Calculated properties

Q: What does TM give for Bi2Ge2Se5 (space group Cm)?
A: The calculated direct band gap is 0.553 eV.

Task: estimate the GGA-PBEsol result for an Ag5CaMg(100) slab (space group I-4m2) (10.6-Å-thick slab).
Answer: γ_surf 1.08 J m-2

Task: estimate the GGA-PBEsol result for Mo at the Ti position (site 2 of 4) in C5Ta2Ti8 (space group P-1) (1/16 substitution).
Answer: lattice parameter along the a axis 3.064 Å, b lattice parameter 5.933 Å, c 10.98 Å, mean distance between the dopant and its 3 nearest neighbours 2.081 Å and change in average atomic volume -0.392 %

Q: What does GGA-PBEsol give for an ordered SrMg0.8Zn0.2(101) slab (space group P4/mmm) (11.9-Å-thick slab)?
A: The average nearest-neighbor distance is 3.370 Å, the separation of the film's two opposite outermost atomic planes is 11.53 Å and the shortest interatomic distance is 3.122 Å.

Q: What does vdW-DF3-opt1 give for Sn substituting for Ti in ZrTi2H4 (space group Fd-3m) (1 in 16) (remark: doubtful: it includes the strain energy of another functional's geometry)?
A: The energy of substitution is -0.73 eV.

Task: estimate the r²SCAN result for As4MgSi2Zn (space group Ama2).
Answer: calculated E_gap 0.00 eV

Task: estimate the r²SCAN+D3(BJ) result for Mo3S5SeTaTe2 (space group Cm).
Answer: V/N 20.4 Å3/atom

Measurements on bulk ScVO4 (I41/amd) find an optical gap of 3.49 eV (77 K, lowest band of the luminescence excitation spectrum).
Q: What does HISS give for a zircon-type scandium vanadate(110) slab (space group I41/amd) (9.6-Å-thick slab)?
A: The calculated direct band gap is 4.828 eV.